- Mn2FeNi (space group Pmm2), at 4 GPa: GGA-PBEsol V/N 10 Å³ per atom
- Ca3Se2Te (space group P-3m1): DFT-LDA V/N 26 Å³ per atom
- CsKNb2O6 (space group R3m): GGA-PBEsol V/N 14 Å³ per atom
- MgHg4Se3Te2 (space group R3m): GGA-PBEsol V/N 31 Å³ per atom
- A15 Mo3Sn, -1% biaxial strain in the (001) plane: r²SCAN V/N 16 Å³ per atom
- Mg3Zn2S3Se2 (space group Cm): HSE V/N 23 Å³ per atom
- 1T-HfS2 (space group P-3m1), +3.6% uniaxial strain along [1-100]: r²SCAN+D3(BJ) V/N 23 Å³ per atom
- ordered Cd0.6Zn0.4Te (space group R3m), +1.5% uniaxial strain along [11-20]: PET-OMat-S (machine-learned potential) V/N 34 Å³ per atom
- Mg3BN3 (space group P6_3/mmc), -0.75% biaxial strain in the (0001) plane: r²SCANh V/N 12 Å³ per atom; vs measured: unstrained Mg3BN3 (P63/mmc): volume = 12.46 Å³/atom (diffraction)
- B4Se4ClF3 (space group Amm2): DFT-LDA V/N 20 Å³ per atom
- BaMgO2 (space group P4/mmm): rigid-ion Morse (force field) V/N 16 Å³ per atom
- VZn3Ga3 (space group R-3m): r²SCAN+SOC V/N 16 Å³ per atom
- AlGe2Sb (space group I-42d): HSE V/N 26 Å³ per atom
- BeZn3O4 (space group I-42m): MACE-MPA-0 (machine-learned potential) V/N 11 Å³ per atom
- LiNbO2 (space group P6_3/mmc), -1% uniaxial strain along [11-20]: r²SCAN V/N 9 Å³ per atom; vs measured: unstrained LiNbO2 (P63/mmc): volume = 9.66 Å³/atom (diffraction)
- Na4Au2PBi (space group Amm2): PBEsol+D3(BJ)-ATM+SOC V/N 22 Å³ per atom
- CuGePTe (space group R3m): vdW-DF3-opt2 V/N 23 Å³ per atom
- ordered Mg0.75Cd0.25Te (space group P-43m): vdW-DF3-opt2 V/N 34 Å³ per atom
- Ti4RuPtSi4 (space group C2/m): TM V/N 15 Å³ per atom
- Ti4AgAl3 (space group Pmmm): DFT-LDA V/N 15 Å³ per atom
- VNbMoP3 (space group R3): r²SCAN+D3(BJ)-ATM V/N 14 Å³ per atom
- CsMgAgS2 (space group Cmme), -3% biaxial strain in the (010) plane: HISS+SOC V/N 27 Å³ per atom
- Ta3W6NbMo2 (space group Immm): r²SCAN+D3(BJ)-ATM+SOC V/N 16 Å³ per atom
- ordered Sc0.5Al0.5N (space group P4/mmm), at 4.5 GPa: SCAN V/N 10 Å³ per atom
- ScHf4Ti (space group Amm2), +2.4% biaxial strain in the (100) plane: HSE V/N 23 Å³ per atom
- Fe2Co3Ge (space group P-3m1), -1% uniaxial strain along [0001]: MACE-MPA-0 (machine-learned potential) V/N 12 Å³ per atom
- Ge2Bi2Te3Se3 (space group Cm): MACE-MPA-0+D3(BJ) (machine-learned potential) V/N 30 Å³ per atom
- MgSbS2I (space group C2/m): DFT-LDA V/N 24 Å³ per atom
- ScAg3As2O8 (space group C2/m), at 2 GPa: HSE V/N 13 Å³ per atom
- Ca4GeS5 (space group I4), at 2 GPa: r²SCAN V/N 22 Å³ per atom
- β-AgAlO2, +4.5% uniaxial strain along [001]: mBEEF V/N 13 Å³ per atom; vs measured: unstrained AgAlO2 (Pna21): volume = 12.73 Å³/atom (diffraction)
- BaRhO6I (space group P312): SCAN+rVV10 V/N 15 Å³ per atom